Computed values

Q: What does hybrid DFT (HSE06) give for Hg_{Ga} in GaInO6W [P-421m] (on 1 of 4 sublattice sites)?
A: The calculated largest Eg near the Fermi energy is 2.196 eV and the calculated E_LUMO − E_HOMO is 0.000 eV.

Q: What does PBEsol0 give for WMoAl2N4 [P3m1] (remark: doubtful)?
A: The calculated largest Eg near the Fermi energy is 0.721 eV and the calculated E_LUMO − E_HOMO is 0.721 eV.

Task: estimate the hybrid DFT (HSE06) result for As substituting for N (site 1 of 4) in In4Ga3N7 [I-4m2] (7.14% As).
Answer: calculated largest Eg near the Fermi energy 0.299 eV and calculated E_LUMO − E_HOMO 0.299 eV

Task: estimate the DFT (PBEsol) result for BiCu2InSe4 [I-42m].
Answer: calculated largest Eg near the Fermi energy 0.629 eV and calculated E_LUMO − E_HOMO 0.629 eV

Q: What does BEEF-vdW give for As_{Te} in Cs6OTe2 [Fm-3m] (12.5% As doping)?
A: The calculated largest Eg near the Fermi energy is 1.112 eV and the calculated E_LUMO − E_HOMO is 0.000 eV.

Experiment gives CuAlS2 (I-42d) a band gap of 3.5 eV (optical absorption and thermoreflectance).
Q: What does TM give for chalcopyrite CuAlS2 [I-42d]?
A: The calculated largest Eg near the Fermi energy is 1.964 eV and the calculated E_LUMO − E_HOMO is 1.964 eV.

Task: estimate the HLE16 result for GaInSe3 [C2/m].
Answer: calculated largest Eg near the Fermi energy 1.135 eV and calculated E_LUMO − E_HOMO 1.135 eV

Q: What does hybrid DFT (HSE06) give for In substituting for Sn (site 2 of 6) in Sn3GeSi2 [Cm] (1 in 18)?
A: The calculated largest Eg near the Fermi energy is 0.550 eV and the calculated E_LUMO − E_HOMO is 0.000 eV.

Task: estimate the hybrid DFT (HSE06) result for F_{O} in a sheet of H2O6P2Zr (on 1 of 18 sublattice sites).
Answer: calculated largest Eg near the Fermi energy 5.106 eV, total spin moment ms of the cell 1 μB and largest local spin magnetic moment μ_spin 0.475 μB

Experiment gives CaSnO3 (Pnma) a band gap of 4.4 eV (powder, diffuse reflectance).
Q: What does PBE0-1/3 give for orthorhombic calcium stannate?
A: The calculated largest Eg near the Fermi energy is 5.769 eV and the calculated E_LUMO − E_HOMO is 5.769 eV.

Task: estimate the DFT (r2SCAN) result for Zn_{Cu} (9-fold site) in Cu3KSe2 [C2/m] (on 1 of 18 sublattice sites).
Answer: calculated largest Eg near the Fermi energy 0.200 eV and calculated E_LUMO − E_HOMO 0.000 eV

Experimentally, undoped In2Ge2O7 (C2/m) has a band gap of 4.43 eV.
Task: estimate the r2SCAN+rVV10 result for As_{In} in monoclinic indium germanate (on 1 of 6 sublattice sites).
Answer: calculated largest Eg near the Fermi energy 2.448 eV and calculated E_LUMO − E_HOMO 2.448 eV

Task: estimate the hybrid DFT (HSE06) result for Br6CaGeNa2 [R3].
Answer: calculated largest Eg near the Fermi energy 4.395 eV and calculated E_LUMO − E_HOMO 4.395 eV

Task: estimate the PBE0 result for As3Ga4In2P3 [P-4m2].
Answer: calculated largest Eg near the Fermi energy 1.990 eV and calculated E_LUMO − E_HOMO 1.990 eV

Q: What does DD-r2SCANH give for V_{S}^× in CoCs2FS2 [P-3m1] (24-atom supercell) (remark: doubtful)?
A: The calculated largest Eg near the Fermi energy is 0.812 eV, the calculated E_LUMO − E_HOMO is 0.812 eV, the total spin moment ms of the cell is 2 μB and the largest local spin magnetic moment μ_spin is 0.909 μB.

Experiment gives SrGa2S4 (orthorhombic, Fddd) a band gap of 4.4 eV.
Q: What does r2SCAN+D3(BJ)-ATM give for SrGa2S4 [Cccm]?
A: The calculated largest Eg near the Fermi energy is 3.131 eV and the calculated E_LUMO − E_HOMO is 3.131 eV.

Task: estimate the DFT (PBEsol) result for H_{i}^× in lithium hexafluoroplatinate(IV) [P42/mnm] (36-atom supercell).
Answer: calculated largest Eg near the Fermi energy 1.453 eV and calculated E_LUMO − E_HOMO 0.000 eV

In the lab, undoped GaSe (R3m) shows a band gap of 2.01 eV (295 K, photoluminescence peak).
Task: estimate the HSE06+D3(BJ) result for Hf_{Ga} (site 2 of 2) in γ-gallium selenide [R3m] (on 1 of 14 sublattice sites).
Answer: calculated largest Eg near the Fermi energy 0.992 eV, calculated E_LUMO − E_HOMO 0.442 eV, total spin moment ms of the cell 1 μB and largest local spin magnetic moment μ_spin 0.492 μB

Task: estimate the hybrid DFT (HSE06) result for LuF3 [Pm-3m].
Answer: calculated largest Eg near the Fermi energy 8.984 eV and calculated E_LUMO − E_HOMO 8.984 eV

Q: What does r2SCAN+SOC give for C3Sc4 [I-43d]?
A: The calculated largest Eg near the Fermi energy is 0.578 eV and the calculated E_LUMO − E_HOMO is 0.578 eV.

Q: What does DD-RSH-CAM give for Ga_{Cr} in BaCrO7P2 [P-1] (on 1 of 4 sublattice sites)?
A: The calculated largest Eg near the Fermi energy is 3.446 eV, the calculated E_LUMO − E_HOMO is 3.446 eV, the total spin moment ms of the cell is 13 μB and the largest local spin magnetic moment μ_spin is 3.427 μB.

Q: What does DFT (PBEsol) give for O8SiSn6 [I-4m2]?
A: The calculated largest Eg near the Fermi energy is 1.285 eV and the calculated E_LUMO − E_HOMO is 1.285 eV.

In the lab, undoped Bi2Ti4O11 (monoclinic, C2/c) shows an optical gap of 3.24 eV (powder, UV-Vis diffuse reflectance).
Task: estimate the TM result for As substituting for Bi in Bi2Ti4O11 [C2/m] (1 in 6).
Answer: calculated largest Eg near the Fermi energy 2.407 eV and calculated E_LUMO − E_HOMO 2.407 eV

Q: What does r2SCAN+D3(BJ) give for Hf3S7Se3Sn2 [P3m1]?
A: The calculated largest Eg near the Fermi energy is 0.792 eV and the calculated E_LUMO − E_HOMO is 0.792 eV.